1. La2CdSnO6 (P21/c): DFT-PBEsol volume 14.1 Å³/atom
2. Rb2PdC2 (P-3m1): PET-OMAD-S (machine-learned potential) volume 25.8 Å³/atom; vs experimental value: volume 26.30 Å³/atom (diffraction)